DFT results

compound; symmetry; case; theory; theoretical band-gap energy [eV]; observed
La4NiSb5; P1, No. 1; -; r²SCAN+rVV10; 0.00; -
Tl4PbTe3; I4/mcm, No. 140; -; r²SCAN+rVV10; 0.36; band gap 0.19 eV (tetragonal, single crystal, ellipsometry / UV-vis diffuse reflectance)
Pt8ReO4(PO4)(SO4)6; P-4, No. 81; -; HSE06; 1.17; -
Sr2NbMoO6; P21/c; -; HSE06; 1.12; -
ZnAl2S4; P1, No. 1; -; DD-r²SCANH with spin-orbit coupling; 5.04; ZnAl2S4 (spinel, Fd-3m): band gap 3.42 eV
MgPdSb2Te2; P2_1, No. 4; no spin; r²SCAN+rVV10; 0.00; -
MnGeO4; Pmmm; -; HSE06; 2.30; -
In2SbTe2; R-3m; -; r²SCAN+rVV10; 0.15; -
Cu3VO3; C2/m; -; r²SCAN+U; 0.00; -
TlBa2IrTa2O9; P-3m1, No. 164; -; HSE06; 3.08; -
NaBaB11C; Imm2, No. 44; -; HSE06; 1.06; -
SiS3; P2_1/c, No. 14; -; r²SCAN+rVV10; 2.34; -
Na2BeS2; Ibam; -; HSE06; 4.60; -
LiCuMg3Se4; P-42m; no spin; r²SCAN; 1.88; -
YMgFe2; Pmma; -; r²SCAN; 0.00; -
Nb2SiO7; P2_1, No. 4; -; r²SCAN+rVV10; 3.18; -
Ru3Ge; Pnma, No. 62; -; r²SCAN; 0.00; -
FeGa2AlN4; P2_1, No. 4; -; r²SCAN; 1.90; -
ZrC2N4; Pca2_1, No. 29; -; r²SCAN+rVV10; 1.57; -
Pd15Si8; P63/m; no spin; r²SCAN; 0.00; -
Hg9(AsO4)4; R3c, No. 161; -; HSE06; 3.05; -
Li6SbOF; F-43m, No. 216; -; HSE06; 1.54; -
Fe3VO6; Ibca, No. 73; -; r²SCAN+U; 1.21; -
NaLiMgTe2; P3m1; -; HSE06; 2.79; -
BaZn4O5; P1, No. 1; -; r²SCAN; 0.44; -
W9C; P4/mnc, No. 128; -; r²SCAN; 0.00; -
As2TeS2; C2; -; r²SCAN+rVV10; 1.19; -
CaOs2O6; Pnma, No. 62; -; r²SCANh; 1.42; -
RbZnAlF6; Imma, No. 74; -; GW (G0W0 from r²SCAN); 9.76; -
BaY2Mg2C3; P4mm, No. 99; -; r²SCAN; 0.00; -
Cu3ZnFe8O16; P1; -; r²SCAN+U; 1.65; -
RbBaNbO4; P2_12_12_1, No. 19; -; r²SCAN; 5.05; -